First-principles data

Q: What does DFT-HSE06 give for YAu$_{2}$Cl$_{7}$ (yttrium gold chloride) (P1)?
A: The calculated VBM–CBM gap is 1.80 eV.

Task: estimate the DFT-HSE06 result for Tl$_{2}$HgSnSe$_{4}$ (thallium mercury tin selenide) (I$\bar{4}$2m).
Answer: calculated VBM–CBM gap 1.14 eV
In the lab, it shows a band gap of 1.26 eV.

Q: What does r2SCAN+rVV10 give for Ba$_{2}$CaLaSb$_{2}$ (barium calcium lanthanum antimonide) (Immm)?
A: The calculated VBM–CBM gap is 0.00 eV.

Task: estimate the HSE06+D3 result for CsGe2Br5 (Cm).
Answer: calculated VBM–CBM gap 2.06 eV